At the vdW-DF2 level, Gd$_2$CN$_2$O$_2$ in P$\bar{3}$m1 (ε$_{biax}$ = +1.6% in the (0001) plane) shows a net magnetic moment of 2.00 μB per atom.
According to DFT (PBEsol), rosiaite-type nickel antimonate in P$\bar{3}$1m (at p = 1.5 GPa) has a net magnetic moment of 0.22 μB per atom.
At the BEEF-vdW level, V$_2$OF$_5$ in C2 (ε$_{biax}$ = -3.6% in the (001) plane) shows a net magnetic moment of 0.38 μB per atom.
According to HSE06+D3, RhSi$_4$O$_{10}$ in P4/ncc has a net magnetic moment of 0.20 μB per atom.
At the DFT (PBEsol) level, Ni$_3$Cd in Pmm2 shows a net magnetic moment of 0.21 μB per atom.
Measurements on GdF3 (Pnma) find a saturation moment per atom of 1.75 μB (powder, 2 K, VSM magnetometry). According to mBEEF, gadolinium fluoride in P6$_3$/mmc has a net magnetic moment of 1.75 μB per atom.
At the DFT-LDA level, VSn4S6Se4 in P3m1 shows a net magnetic moment of 0.07 μB per atom.
According to DFT (PBEsol), PuGa in I4/mmm (+1.5% uniaxial strain along [110]) has a net magnetic moment of 2.70 μB per atom.
According to DFT (PBEsol), MnFeZn$_2$ in I4/mmm (at p = 3 GPa) has a net magnetic moment of 1.21 μB per atom.
According to DFT (PBEsol), CrFe$_5$Al$_2$ in I4/mmm has a net magnetic moment of 0.50 μB per atom.
At the r2SCAN meta-GGA level, CaCo3CuB in P6/mmm (-1.5% biaxial strain in the (0001) plane) shows a net magnetic moment of 0.46 μB per atom.
According to SCAN, Co3Si in Pm-3m has a net magnetic moment of 1.15 μB per atom.
At the DFT-LDA level, Co$_7$Ir in P4/mmm shows a net magnetic moment of 1.51 μB per atom.
According to r2SCAN meta-GGA, MnFe$_8$Co$_3$Pd$_4$ in P4mm has a net magnetic moment of 2.16 μB per atom.
At the WC level, CrMn$_2$Fe in Fm$\bar{3}$m (remark: doubtful) shows a net magnetic moment of 1.03 μB per atom.
At the PBEsol+SOC level, Co3CuInSb in P3m1 shows a net magnetic moment of 0.17 μB per atom.
At the DFT (PBEsol) level, MnFe8Co3Ni4 in P4mm (remark: doubtful) shows a net magnetic moment of 1.43 μB per atom.
At the r2SCAN-L level, silver ferrite in P6$_3$/mmc (up-down-up-down spin configuration) shows a net magnetic moment of 0.00 μB per atom.
At the TASK level, VPtS$_4$ in Cm (FM configuration) shows a net magnetic moment of 0.17 μB per atom.
In experiments on Fe3Ge (Pm-3m), the saturation moment per atom is 1.65 μB (cubic L1_2 (ε1), 0 K). At the vdW-DF2 level, Fe$_3$Ge in Pm$\bar{3}$m shows a net magnetic moment of 1.69 μB per atom.
According to r2SCAN meta-GGA, V$_2$AgO$_6$ in P$\bar{1}$ has a net magnetic moment of 0.11 μB per atom.
At the r2SCAN meta-GGA level, Ni$_3$RhPt$_4$ in I4/mmm shows a net magnetic moment of 0.52 μB per atom.
According to r2SCAN meta-GGA, Cr$_4$AgHgSe$_8$ in F$\bar{4}$3m (tetrahedral magnetic structure) has a net magnetic moment of 0.00 μB per atom.
According to r2SCAN meta-GGA, MnCo$_3$Fe$_2$Ni$_2$ in P$\bar{4}$m2 (using the MnCo$_3$Pt$_2$Ni$_2$ cell parameters) has a net magnetic moment of 2.06 μB per atom.
At the WC level, MnRuZnGa in F$\bar{4}$3m (FM configuration) shows a net magnetic moment of 0.81 μB per atom.
At the r2SCAN meta-GGA level, KGdTe$_2$ in R$\bar{3}$m (+1% [1$\bar{1}$00] uniaxial strain) shows a net magnetic moment of 1.75 μB per atom.
At the r2SCAN meta-GGA level, EuNiSnGe$_2$ in I4mm (using the CaNiSnGe$_2$ cell parameters) shows a net magnetic moment of 1.37 μB per atom.
At the BEEF-vdW level, CrV2CN2 in Fmmm (-0.5% biaxial strain in the (001) plane) shows a net magnetic moment of 0.00 μB per atom.
According to SCAN+rVV10, Co$_5$Ni$_3$ in Cmmm (+2.25% [100] uniaxial strain) has a net magnetic moment of 1.41 μB per atom.
At the DFT-LDA level, HfFe$_2$O in Cmmm (magnetic ordering: UUD) shows a net magnetic moment of 0.41 μB per atom.
At the r2SCAN meta-GGA level, Rb$_2$MgMnF$_6$ in Fm$\bar{3}$m (AFM, alternating (001) planes) shows a net magnetic moment of 0.00 μB per atom.
According to DFT (PBEsol), MnB4 in Pnnm (+2% biaxial strain in the (100) plane) has a net magnetic moment of 0.11 μB per atom.